DFT results

[DFT (PBEsol)] chalcopyrite InCuS₂: average volume per atom = 20.8 A^3/atom [experimental value: volume = 21.22 Å³/atom (diffraction)]
[PET-MAD-S 1.6 (machine-learned potential)] In₂ZnLaCd in I-4m2, #119: average volume per atom = 24.2 A^3/atom
[PET-OMat-S (machine-learned potential)] Sn₃Ni₂Cu₄Sb₃ in R32, #155, +2% (11-20) biaxial strain: average volume per atom = 19.0 A^3/atom
[hybrid DFT (HSE06)] Zn₃Mg₂S₄Se in R3m, #160: average volume per atom = 21.7 A^3/atom